Calculated properties

| formula | space group | case | lab value | method | remark | result |
|---|---|---|---|---|---|---|
| tetragonal Ga3AgAs2Te2 | P-4m2, no. 115 | - | - | r²SCAN+rVV10 | - | bulk modulus 60 GPa |
| monoclinic NbMnLaCaO6 | Pc, no. 7 | (010)-oriented surface | - | r²SCAN+U | - | surface energy 1.07 J/m² |
| monoclinic MgCu2SiSeS3 | Cm, no. 8 | (11-2)-oriented surface | - | r²SCAN | - | surface energy 0.59 J/m² |
| tetragonal FeTi4 | I4/m, no. 87 | - | - | r²SCAN+rVV10 | - | formation energy -0.05 eV per atom |
| orthorhombic Ga4SrSe7 | Pmn2_1, no. 31 | - | - | phonons at Γ and the response to a field (r²SCAN+rVV10) | - | static permittivity, as AMSET was given it 12.7; polar phonon's effective energy 17 meV |
| trigonal TiNiTeO6 | P-31c, no. 163 | - | - | Boltzmann equation in r²SCAN+U | without scattering by spins | ratio of the lattice thermal conductivity in r2SCAN+U at 300 K in the best direction to that in the worst 1.21; lattice thermal conductivity in r2SCAN+U at 300 K in the worst direction 6.69 W/(m K); mean lattice thermal conductivity at 300 K by the Boltzmann equation in r2SCAN+U 7.65 W/(m K) |
| monoclinic ZnSrB2O5 | C2, no. 5 | - | - | HSE06 | - | theoretical band gap 5.54 eV |
| KYSiS4 | P21 | (001) surface | - | r²SCAN | - | ionization energy 4.47 eV |
| La2Hg3Sn3 | Pmmm | - | - | r²SCAN+rVV10 | - | shear modulus 25 GPa; Young's modulus 67 GPa |
| Li2BaMg(PO4)2 | P-3 | (0001) surface | - | r²SCAN | may be polar | surface energy 2.27 J/m² |
| Tb2Ti2O7 | Fd-3m | - | - | TASK | 4f levels left out | theoretical excess of the least direct gap over the band gap in TASK 0.00 eV |
| rhombohedral CuSbP2Se6 | R-3, no. 148 | - | - | HSE06, on the structure from r²SCAN+rVV10 | - | electronic permittivity in HSE06 9.08 |
| rhombohedral Fe4CoZnO8 | R3m, no. 160 | - | Co0.5Zn0.5Fe2O4 (alloy, Fd-3m): saturation moment per atom = 0.8286 μB (nanostructure, 4 K, VSM to 10 T) | r²SCAN+U | - | largest atomic moment 3.97 μB; magnetisation 1.01 T; lead of parallel spins over the best other order -124 meV per magnetic atom |
| rhombohedral TaScC2 | R-3m, no. 166 | - | - | r²SCAN | - | formation energy -0.83 eV per atom |
| tetragonal In2MgTe4 | I-4, no. 82 | - | - | derived from AMSET without the carriers' screening of phonons (r²SCAN's bands fitted to HSE06's, with spin-orbit coupling), and from the phonons' Boltzmann equation (r²SCAN+rVV10) | - | peak figure of merit with holes at 600 K for the lattice scaled from 300 K 0.419 |
| rhombohedral PbCo2H3P3O9 | R3m, no. 160 | - | - | r²SCAN+U | - | density 4.50 g/cm³; energy above competing phases 14 meV/atom |